Calculated properties

Q: What does r2SCAN give for beta-HgB4O7?
A: The cell parameter a is 10.68 Å, the b-axis length is 4.390 Å and the length of lattice vector c is 4.194 Å.

Q: What does r2SCAN give for Sn-site Ga (GaSn) (site 1 of 2) in AuAg12Sn3 [Amm2] (site fraction 1/6)?
A: The cell parameter a is 4.792 Å, the b-axis length is 11.90 Å, the length of lattice vector c is 10.21 Å, the average distance from the dopant site to its 12 nearest neighbors is 2.907 Å and the relative change in volume per atom is -1.282 %.

Q: What does r²SCAN+D3(BJ) give for TiCl3 [C2/c]?
A: The cell parameter a is 5.948 Å, the b-axis length is 10.38 Å and the length of lattice vector c is 11.76 Å.
Experiment gives TiCl3 (C2/c) a = 6.064, b = 10.57, c = 11.71 Å (X-ray diffraction, on the paper's own axes).

Q: What does r2SCAN give for Cu-site Mn (MnCu) in AgCuAl6 [Fm-3m] (site fraction 1/4)?
A: The cell parameter a is 7.942 Å, the average distance from the dopant site to its 12 nearest neighbors is 2.809 Å and the relative change in volume per atom is 0.240 %.

Q: What does r2SCAN give for SrCuP [P-6m2]?
A: The cell parameter a is 4.072 Å, the length of lattice vector c is 4.338 Å, the density is 4.856 g/cc, the mean nearest-neighbour (NN) spacing is 2.633 Å and the shortest interatomic distance is 2.351 Å.

Task: estimate the r2SCAN result for RhPt3 [I4/mmm].
Answer: cell parameter a 3.903 Å and length of lattice vector c 7.821 Å

Task: estimate the r2SCAN result for Ti5GeSi2 [Ama2].
Answer: cell parameter a 5.143 Å, b-axis length 7.483 Å and length of lattice vector c 12.94 Å

Q: What does PBEsol give for NiGaO3 [R-3]?
A: The cell parameter a is 4.945 Å, the length of lattice vector c is 13.21 Å, the density is 6.283 g/cc, the mean nearest-neighbour (NN) spacing is 1.925 Å and the shortest interatomic distance is 1.922 Å.

Q: What does r2SCAN give for Y2MnPt3Si4 [P-4m2]?
A: The cell parameter a is 4.105 Å and the length of lattice vector c is 9.884 Å.

Task: estimate the r2SCAN result for Zn-site Ca (CaZn) in Ba2ZnTe2F2 [P-4m2] (site fraction 1/4).
Answer: cell parameter a 4.457 Å, length of lattice vector c 9.859 Å, average distance from the dopant site to its 4 nearest neighbors 2.972 Å and relative change in volume per atom 4.281 %

Q: What does r2SCAN give for Ni3ZnAl2 [P4/mmm]?
A: The cell parameter a is 2.852 Å, the length of lattice vector c is 8.618 Å, the density is 6.999 g/cc, the mean nearest-neighbour (NN) spacing is 2.463 Å and the shortest interatomic distance is 2.451 Å.

Q: What does r2SCAN give for KB2TaO6 [Pmn21]?
A: The cell parameter a is 7.429 Å, the b-axis length is 3.910 Å and the length of lattice vector c is 9.285 Å.

Q: What does r2SCAN give for In4Ga3P3Sb4 [P1]?
A: The cell parameter a is 4.303 Å, the b-axis length is 9.613 Å and the length of lattice vector c is 10.56 Å.

Task: estimate the r2SCAN result for Al-site Sb (SbAl) in delafossite AgAlO2 [R-3m] (site fraction 1/16).
Answer: cell parameter a 2.892 Å, length of lattice vector c 18.78 Å, average distance from the dopant site to its 6 nearest neighbors 1.995 Å and relative change in volume per atom 2.985 %

Q: What does r2SCAN give for Ti12PtIn3 [P4/mmm]?
A: The cell parameter a is 4.120 Å and the length of lattice vector c is 16.45 Å.

Q: What does r2SCAN give for P-site As (AsP) in Cr4GeC2P [P-6m2] (site fraction 1/4)?
A: The cell parameter a is 3.000 Å, the length of lattice vector c is 11.54 Å, the average distance from the dopant site to its 6 nearest neighbors is 2.488 Å and the relative change in volume per atom is -0.438 %.

Task: estimate the PBEsol result for Ti-site Mn (Mn_Ti) in TiV3In2C2 [P3m1] (site fraction 1/4).
Answer: cell parameter a 2.999 Å, length of lattice vector c 13.55 Å, average distance from the dopant site to its 3 nearest neighbors 1.981 Å and relative change in volume per atom -1.058 %

Task: estimate the r2SCAN result for Ge7SSe3Te3 [Cm].
Answer: cell parameter a 7.689 Å, b-axis length 4.028 Å and length of lattice vector c 23.20 Å

Task: estimate the PBEsol result for a slab model of the (110) surface of K2NaZnF6 (thickness: approx. 9 Å).
Answer: cell parameter a 5.863 Å, b-axis length 8.292 Å, mean nearest-neighbour (NN) spacing 2.127 Å and out-of-plane distance between the outermost atoms 8.227 Å

Q: What does r2SCAN give for Sn-site Ge (GeSn) (4-fold site) in BaIr2Sn2 [Cmme] (site fraction 1/12)?
A: The cell parameter a is 6.473 Å, the b-axis length is 6.480 Å, the length of lattice vector c is 10.97 Å, the average distance from the dopant site to its 4 nearest neighbors is 2.552 Å and the relative change in volume per atom is -1.081 %.

Task: estimate the r2SCAN result for Nb-site Pd (PdNb) in Nb3S4 [P63/m] (site fraction 1/12).
Answer: cell parameter a 9.714 Å, length of lattice vector c 3.409 Å, average distance from the dopant site to its 8 nearest neighbors 2.685 Å and relative change in volume per atom 1.485 %

Q: What does r2SCAN give for Ga-site In (In_Ga) in VGaO3 [P63/mmc] (site fraction 1/8)?
A: The cell parameter a is 3.217 Å, the length of lattice vector c is 11.79 Å, the average distance from the dopant site to its 5 nearest neighbors is 2.041 Å and the relative change in volume per atom is 2.140 %.

Q: What does HSE06 give for BaSrHfS4 [I4mm]?
A: The cell parameter a is 4.909 Å, the length of lattice vector c is 15.40 Å, the density is 4.759 g/cc, the mean nearest-neighbour (NN) spacing is 2.628 Å and the average nearest-neighbor distance around Hf (CN = 6) is 2.482 Å.

Task: estimate the r2SCAN result for HfZr2TaN4 [P3m1].
Answer: cell parameter a 3.110 Å and length of lattice vector c 11.01 Å